DFT results

Task: estimate the r²SCAN result for CdZnGe2As4 (I-4).
Answer: volume 23.9 Å³ per atom

Q: What does PBEsol+DMFT give for the Nb-Co-Ag compound Nb3Co4Ag (#12)?
A: The largest lasting moment of a d shell in the paramagnet is 0.613 μB, the largest instantaneous moment of a d shell is 1.752 μB and the mass enhancement of the quasiparticles is 1.686.

Task: estimate the r²SCAN result for cubic perovskite PbGeO3.
Answer: volume 11.4 Å³ per atom
As measured, PbGeO3 (R-3) has a volume of 17.08 Å³/atom (293 K, diffraction).

Q: What does r²SCAN give for the Au-Cu compound Au2Cu13 (#2)?
A: The density of states within about 0.4 eV of the Fermi level is 0.283 states/eV per atom.

Q: What does HSE12s give for Sc7CBr12 (R3) (remark: doubtful: the cells may differ in a second way, such as a distortion that only some of them made, so their differences needn't come from the stated change)?
A: The density of states within about 0.4 eV of the Fermi level is 0.307 states/eV per atom.

Q: What does GGA-PBEsol give for the (10-10) surface plane of titanium iridium phosphide TiIrP (#189) (slab thickness = 5.4 Å)?
A: The surface energy is 2.50 J/m².

Task: estimate the HISS result for the Ba-Ru-In compound BaRuIn3 (#166).
Answer: density of states within about 0.4 eV of the Fermi level 0.466 states/eV per atom

Task: estimate the r²SCAN result for the scandium oxide ScO2 (#12).
Answer: volume 10.5 Å³ per atom